{"compound": "SrP", "space_group": "P-62m", "method": "r2SCAN+rVV10", "cell volume per atom [Å³ per atom]": 28.1, "measured": "volume 28.14 Å³/atom (diffraction)"}
{"compound": "tetragonal ZrSiSb", "space_group": "P4/nmm, no. 129", "method": "r2SCAN+rVV10", "cell volume per atom [Å³ per atom]": 20.2}
{"compound": "NbReSi", "space_group": "P-62m", "method": "DFT (PBEsol)", "cell volume per atom [Å³ per atom]": 14.7}
{"compound": "hexagonal ThZrB4", "space_group": "P6/mmm, no. 191", "method": "DFT (PBEsol)", "cell volume per atom [Å³ per atom]": 11.6}
{"compound": "Ta2Sn", "space_group": "Cmcm", "method": "DFT (r2SCAN)", "cell volume per atom [Å³ per atom]": 18.9}
{"compound": "hexagonal TiMoB4", "space_group": "P6/mmm, no. 191", "method": "DFT (PBEsol)", "cell volume per atom [Å³ per atom]": 8.5}
{"compound": "NaNbO2(OH)2", "space_group": "Pc", "method": "DFT (PBEsol)", "cell volume per atom [Å³ per atom]": 10.2}
{"compound": "monoclinic W2O3Br4", "space_group": "C2/m, no. 12", "method": "DFT (r2SCAN)", "cell volume per atom [Å³ per atom]": 24.0}
{"compound": "HfMo2", "space_group": "Fd-3m", "method": "DFT (r2SCAN)", "cell volume per atom [Å³ per atom]": 17.9, "measured": "volume 17.90 Å³/atom (diffraction)"}
{"compound": "rhombohedral Li8Zn5Si3", "space_group": "R3m, no. 160", "method": "r2SCAN+rVV10", "cell volume per atom [Å³ per atom]": 14.4}
{"compound": "K2SnGeH6", "space_group": "Pmc21", "method": "r2SCAN+rVV10", "cell volume per atom [Å³ per atom]": 17.0}
{"compound": "tetragonal RbAuP", "space_group": "P41212, no. 92", "method": "r2SCAN+rVV10", "cell volume per atom [Å³ per atom]": 27.8}
{"compound": "trigonal Sr4C13P2", "space_group": "P-3, no. 147", "method": "r2SCAN+rVV10", "cell volume per atom [Å³ per atom]": 15.3}
{"compound": "tetragonal Sn(SO4)Cl2", "space_group": "P4/n, no. 85", "method": "r2SCAN+rVV10", "cell volume per atom [Å³ per atom]": 21.5}
{"compound": "monoclinic Pb2(CO3)F2", "space_group": "C2, no. 5", "method": "r2SCAN+rVV10", "cell volume per atom [Å³ per atom]": 14.6}
{"compound": "monoclinic KSnClF2", "space_group": "P21/m, no. 11", "method": "r2SCAN+rVV10", "cell volume per atom [Å³ per atom]": 22.6}
{"compound": "rhombohedral Ba2Cd3P", "space_group": "R32, no. 155", "method": "DFT (r2SCAN)", "cell volume per atom [Å³ per atom]": 35.6}
{"compound": "orthorhombic Pb2ScF7", "space_group": "Immm, no. 71", "method": "DFT (r2SCAN)", "cell volume per atom [Å³ per atom]": 13.5}
{"compound": "tetragonal Cs6PdAu4H18", "space_group": "I-42m, no. 121", "method": "r2SCAN+rVV10", "cell volume per atom [Å³ per atom]": 18.3}
{"compound": "monoclinic MoO3", "space_group": "Pc, no. 7", "method": "DFT (r2SCAN)", "cell volume per atom [Å³ per atom]": 13.5, "measured": "MoO3 (Pnma): volume 12.69 Å³/atom (diffraction)"}
{"compound": "rhombohedral GeSb2Te4", "space_group": "R3m, no. 160", "method": "optB86b-vdW", "cell volume per atom [Å³ per atom]": 31.1}
{"compound": "tetragonal NaScF4", "space_group": "P4/nbm, no. 125", "method": "DFT (PBEsol)", "cell volume per atom [Å³ per atom]": 12.1, "measured": "NaScF4 (P31): volume 12.50 Å³/atom (293 K, diffraction)"}
{"compound": "orthorhombic FeNiBe3", "space_group": "Cmcm, no. 63", "method": "DFT (r2SCAN)", "cell volume per atom [Å³ per atom]": 8.8}
{"compound": "double perovskite Ba2LuTaO6", "method": "DFT (r2SCAN)", "cell volume per atom [Å³ per atom]": 14.7}